First-principles data

tetragonal Au2MoZr3 (space group P4/mmm, no. 123) by PET-OMat-S (machine-learned potential) → volume 19.7 Å³/atom
rhombohedral AuCuF6 (space group R-3, no. 148) by DFT (PBEsol) → volume 14.1 Å³/atom
ZnBiI (space group Cmcm), -0.8% uniaxial strain along [001] by MACE-MPA-0+D3(BJ) (machine-learned potential) → volume 34.2 Å³/atom
ScGeSbTe4 (space group R3m), -1.5% biaxial strain in the (0001) plane by rVV10 → volume 30.9 Å³/atom
monoclinic NbO8P2Sr (space group C2/m, no. 12) by DFT (r2SCAN) → volume 13.6 Å³/atom
Ti2Co (space group I4/mmm) by PET-OMat-S (machine-learned potential) → volume 14.3 Å³/atom [measured: Ti2Co (Fd-3m): volume 12.70 Å³/atom (diffraction)]
tetragonal CsInS2 (space group I-4m2, no. 119) by DFT (r2SCAN) → volume 29.6 Å³/atom
tetragonal Al2As3In2Sb (space group P-4m2, no. 115), +1.5% uniaxial strain along [001] by r2SCAN+SOC → volume 27.1 Å³/atom
tetragonal Ag2BInO4 (space group I-4, no. 82) by hybrid DFT (HSE06) → volume 12.5 Å³/atom
tetragonal Lu3Ni2Rh (space group P4/mmm, no. 123) by DFT (PBEsol) → volume 17.5 Å³/atom
rhombohedral Ge7Sn3 (space group R3m, no. 160) by DFT (PBEsol) → volume 26.4 Å³/atom
rhombohedral molybdenum(III) oxide (space group R-3c, no. 167) by PET-MAD-S 1.6 (machine-learned potential) → volume 10.4 Å³/atom
CdZnTe2 (space group P-4m2) by Stillinger-Weber (force field) → volume 31.1 Å³/atom
trigonal BGaP2 (space group P3m1, no. 156), -1% uniaxial strain along [1-100] by MS-PBEl → volume 15.7 Å³/atom
rhombohedral BaGa (space group R-3m, no. 166), -1.5% uniaxial strain along [11-20] by DFT (PBEsol) → volume 37.0 Å³/atom
tetragonal Ni2ReTi3 (space group P4/mmm, no. 123) by vdW-DF-cx → volume 13.8 Å³/atom